First-principles data

formula, symmetry, case, theory, result, measured
beryllium selenide, P-3m1, -, GLLB-SC, m_e* 0.48 m0, -
lead metastannate, P4mm, -, r2SCAN meta-GGA, mean atomic volume 14 Å3/atom, PbSnO3 (Fd-3m): volume = 15.39 Å³/atom (diffraction)
21H-SiC, P3m1, +3% biaxial strain in the (0001) plane, EDIP (force field), mean atomic volume 11 Å3/atom, unstrained SiC (R3m): volume = 10.35 Å³/atom (diffraction)
ordered Ba0.5Sr0.5O2, C2/m, -, sX-LDA, photon energy at which the absorption coefficient reaches 10 μm⁻¹ 5.939 eV; reflectance R at λ = 589 nm 8.646 %; n at 589 nm 1.833; 589 nm extinction coefficient 0.000; n at 193 nm 2.134; 193 nm extinction coefficient 0.301, -
ordered Mg0.5Zn0.25Hg0.25S0.25Se0.75, Pm, at 4 gigapascals, WC, computed minimum direct band gap 0.988 eV, -
Ni6FeCo5, Immm, -, DFT (PBEsol), crystallographic density D_x 9.144 g cm⁻³; mean nearest-neighbour (NN) spacing 2.408 Å; length of lattice vector a 4.127 Å; b lattice parameter 4.993 Å; cell parameter along the c axis 12.38 Å; average Ni-site bond length (8 nearest neighbors) 2.412 Å, -
Mo2Al3, I4/mmm, -, HISS, computed energy band gap 0.0 eV, -
Se, R-3m, at 4 GPa, r²SCAN+D4, mean atomic volume 23 Å3/atom, Se (P21/c) at ambient pressure: volume = 30.28 Å³/atom (diffraction)
SnPt2S3Se3, P3m1, -, r²SCAN+D3(BJ), computed minimum direct band gap 1.092 eV, -
cesium silver zinc selenide (CsAgZnSe2), Cmme, -, HSE06 hybrid DFT, heat of formation -0.9 eV atom⁻¹, -
TaNb2Ru8Co, Cm, -1.5% biaxial strain in the (001) plane, WC, N(E) within ~0.4 eV of E_F 1.127 states/eV per atom, -
hafnium oxysulfide, P213, [001] axis strained uniaxially by +1.5%, r2SCAN meta-GGA, ε_s 15, -